Computed values

Q: What does N12 give for Mo3Ta (P4/nmm, #129)?
A: The volume is 16 Å^3/atom.

Task: estimate the r²SCAN-L result for MgZn2S3 (P3m1).
Answer: volume 21 Å^3/atom

Task: estimate the DFT-HSE06 result for C54 TiSi2 (Fddd) (+2.4% uniaxial strain along [100]).
Answer: volume 14 Å^3/atom
When unstrained TiSi2 (Fddd) is measured, the volume is 14.14 Å³/atom (diffraction).

Task: estimate the MS0 result for Pd3Pt (Cmmm, #65).
Answer: volume 15 Å^3/atom

Q: What does DFT-r2SCAN give for La5Te (P4/mmm)?
A: The volume is 36 Å^3/atom.

Q: What does DFT-r2SCAN give for AlMo3NbTi (Amm2, #38)?
A: The volume is 16 Å^3/atom.

Task: estimate the r²SCAN-L result for AsCoTe (Pmn21, #31).
Answer: volume 19 Å^3/atom

Q: What does DFT-PBEsol give for BaGeMn (P4/nmm, #129) (at 2 GPa)?
A: The volume is 25 Å^3/atom.
In the lab, BaGeMn (P4/nmm) at ambient pressure shows a volume of 26.93 Å³/atom (diffraction).

Task: estimate the DFT-PBEsol result for Br4HgPbTl2 (C2/m, #12) (-0.75% isotropic strain within the (010) plane).
Answer: volume 32 Å^3/atom

Task: estimate the r²SCAN+SOC result for Al7Ru (P4/mmm, #123).
Answer: volume 15 Å^3/atom

Q: What does DFT-PBEsol give for O2PbZn (Pnma, #62) (at 8 GPa)?
A: The volume is 13 Å^3/atom.

Q: What does DFT-HSE06 give for CuIrNi (I4mm, #107) (at 10 GPa)?
A: The volume is 12 Å^3/atom.

Task: estimate the DFT-HSE06 result for RuSn2 (I4/mcm, #140) (-2% isotropic strain within the (110) plane).
Answer: volume 19 Å^3/atom
In experiments on unstrained RuSn2 (I4/mcm), the volume is 19.37 Å³/atom (diffraction).

Q: What does revTPSS give for N4YZr3 (Cmmm, #65)?
A: The volume is 13 Å^3/atom.

Q: What does DFT-PBEsol give for BaNiO3 (P63mc, #186) (+1.5% uniaxial deformation along [11-20])?
A: The volume is 13 Å^3/atom.
When unstrained BaNiO3 (P63mc) is measured, the volume is 13.20 Å³/atom (diffraction).

Task: estimate the PET-MAD-S 1.6+D3(BJ) (machine-learned potential) result for MgO6TeZr (P312, #149) (+2% isotropic strain within the (11-20) plane).
Answer: volume 12 Å^3/atom

Q: What does HISS give for NbCo (Pmma)?
A: The volume is 14 Å^3/atom.

Task: estimate the PET-OMat-S (machine-learned potential) result for WTiRuNi (Pmmm).
Answer: volume 14 Å^3/atom

Q: What does PET-OMat-S (machine-learned potential) give for CaCoGe2Mn (I-4m2, #119) (+1% isotropic strain within the (001) plane)?
A: The volume is 17 Å^3/atom.

Task: estimate the DFT-PBEsol result for stannite CuZn2InS4 (I-42m) (+0.8% uniaxial strain along [110]).
Answer: volume 20 Å^3/atom

Q: What does DFT-r2SCAN give for ordered Cs0.5K0.5NaTe (P-3m1, #164)?
A: The volume is 38 Å^3/atom.

Q: What does SevenNet-0 (machine-learned potential) give for IrTiV2 (F-43m, #216)?
A: The volume is 14 Å^3/atom.

Q: What does r²SCAN-L give for D022 Ni3V (I4/mmm, #139)?
A: The volume is 11 Å^3/atom.
As measured, Ni3V (I4/mmm) has a volume of 11.31 Å³/atom (diffraction).

Q: What does rVV10 give for ordered WSe0.5STe0.5 (Cm, #8)?
A: The volume is 21 Å^3/atom.

Q: What does PET-MAD-S 1.6 (machine-learned potential) give for Br4Cl2CsLiSn (C2, #5)?
A: The volume is 36 Å^3/atom.

Q: What does DFT-PBEsol give for ordered Sn0.125Si0.875 (R3m, #160) (-2% isotropic strain within the (0001) plane)?
A: The volume is 21 Å^3/atom.

Q: What does DFT (LDA) give for KPS (P21/m, #11)?
A: The volume is 25 Å^3/atom.

Task: estimate the MACE-MPA-0 (machine-learned potential) result for BiSbTi4O11 (Cm).
Answer: volume 13 Å^3/atom

Task: estimate the PET-OMAD-S (machine-learned potential) result for Ga4BP4Sb (R3m) (at 6 GPa).
Answer: volume 18 Å^3/atom

Q: What does MACE-MPA-0 (machine-learned potential) give for Ge2S7Sc2 (C2/m, #12)?
A: The volume is 24 Å^3/atom.

Q: What does r²SCAN+D3(BJ) give for AsSbSe2Te (Cm, #8)?
A: The volume is 28 Å^3/atom.

Task: estimate the DFT-r2SCAN result for CuAu-ordered GaAs0.5P0.5 (P-4m2, #115) (1/1 superlattice).
Answer: volume 21 Å^3/atom